Computed values

| Crystal | Symmetry | Case | Functional | Remark | Result | measured |
|---|---|---|---|---|---|---|
| Mg2CdZnO4 | Pm | - | GGA-PBEsol | - | shortest Mg–X distance (X in the first shell) 1.930 Å; longest Mg–X distance (X = first-shell neighbor) 2.015 Å | - |
| AuInPCl | No. 31 | - | MACE-MPA-0 (machine-learned potential) | doubtful: it includes the strain energy of another functional's geometry | enthalpy of formation -0.2 eV/atom | - |
| WMoGeSi$_{3}$ | No. 8 | (001) biaxial strain, ε = +3% | GGA-PBEsol | - | lattice parameter a 8.792 Å; length of lattice vector b 3.323 Å; c-axis lattice parameter 6.400 Å; calculated density 8.422 g/cc; average nearest-neighbor distance ⟨d$_{NN}$⟩ 2.627 Å; shortest Mo–X distance (X in the first shell) 2.623 Å | - |
| Sb$_{2}$Co$_{2}$Al$_{2}$O$_{9}$ | No. 55 | - | r²SCAN | - | maximum spin magnetic moment on a single atom 0.000 Bohr magnetons | - |
| TiSTe | - | isolated sheet, -1% in-plane biaxial strain | RPBE | - | energy difference ΔE with respect to the unstrained lattice 2.689 meV/atom; mean in-plane 2D stress (positive = tensile) -0.697 N/m | - |
| TiNb$_{3}$Co$_{8}$ | No. 115 | - | GGA-PBE | doubtful: it includes the strain energy of another functional's geometry | enthalpy of formation -0.2 eV/atom | - |
| Ba2Ni3P4 | Ibam | - | GGA-PBE | - | mean atomic volume 19 A^3/atom | - |
| CaMgAsI | Pmm2 | - | PET-MAD-S 1.6 (machine-learned potential) | - | softest optical mode frequency at q = 0 (negative if unstable) 45.32 1/cm | - |
| Fe$_{6}$CoPt | No. 123 | uniaxial strain ε = -2.4% along [110] | GGA-PBE | - | D(E) averaged from about 0.2 eV below to about 0.2 eV above E$_{F}$ 0.621 states/eV per atom; DOS spin polarization near E$_{F}$ -45.83 %; maximum spin magnetic moment on a single atom 2.742 Bohr magnetons; energy difference ΔE with respect to the unstrained lattice 3.299 meV/atom; σ (uniaxial, tension positive) -3.534 GPa | - |
| HfPtSi | No. 62 | - | AM05 | - | mean atomic volume 16 A^3/atom | volume = 15.91 Å³/atom (diffraction) |
| In$_{3}$GaAs$_{4}$ | No. 215 | - | revPBE+D3 | doubtful | shear modulus (VRH average) 18.91 GPa; Hill-averaged Young's modulus 50.81 GPa; elastic tensor component C$_{11}$ 72.26 GPa; elastic tensor component C$_{12}$ 45.01 GPa; elastic tensor component C$_{44}$ 23.56 GPa; Poisson's ratio from the Hill-averaged bulk and shear moduli 0.343 | - |
| rock-salt lanthanum monoarsenide | No. 225 | [110] axis strained by +1.5%, remaining dimensions unchanged | optB88-vdW | doubtful | D(E) averaged from about 0.2 eV below to about 0.2 eV above E$_{F}$ 0.100 states/eV per atom | - |
| K$_{2}$AgVS$_{4}$ | No. 70 | - | GGA-PBEsol | - | enthalpy of formation -1.0 eV/atom | - |
| alpha-hexaboron monoxide | - | uniaxial strain ε = -0.8% along [1$\bar{1}$00] | GGA-PBEsol | - | softest optical mode frequency at q = 0 (negative if unstable) 370.6 1/cm; mean clamped-ion dielectric constant 5.826; directionally averaged long-wavelength refractive index 2.414 | - |
| γ-copper monoiodide | No. 216 | - | r²SCAN | - | mean atomic volume 27 A^3/atom | volume = 29.08 Å³/atom (diffraction) |
| hexagonal erbium disilicide | - | uniaxial strain ε = +1% along [0001] | GGA-PBEsol | - | strain averaged over the two transverse directions -0.060 % | - |